V2Cr2C3 (R-3m)
functional: r²SCAN
bulk elastic modulus: 222 GPa

Mn5CrO6 (P4_2/mmc)
functional: r2SCAN+U
bulk elastic modulus: 121 GPa

CaFe2O4 (R-3m)
functional: r²SCAN
bulk elastic modulus: 144 GPa
observed: CaFe2O4 (Pnma): bulk modulus = 159 GPa (single crystal, single-crystal X-ray diffraction under pressure)

Fe2Co3Sn (P-3m1)
functional: r²SCAN
bulk elastic modulus: 184 GPa

Sc2TeSe (R3m)
functional: r²SCAN
bulk elastic modulus: 78 GPa

ScF3 (Pnna)
functional: r²SCAN
bulk elastic modulus: 23 GPa
observed: ScF3 (Pm-3m): bulk modulus = 61 GPa (290 K, neutron powder diffraction)

Cu2ZrO4 (I4_1/a)
functional: r²SCAN
bulk elastic modulus: 214 GPa

BaCaB4C4 (P4/mbm)
functional: r²SCAN
bulk elastic modulus: 134 GPa

Nb6Mn6Ge4BAs (P-62m)
functional: r²SCAN
bulk elastic modulus: 160 GPa

ScNiPt2 (P4/mmm)
functional: r²SCAN
bulk elastic modulus: 198 GPa

BiGaO3 (P6_3/mmc)
functional: r²SCAN
bulk elastic modulus: 163 GPa

AgRhTe2 (R3m)
functional: r²SCAN
bulk elastic modulus: 73 GPa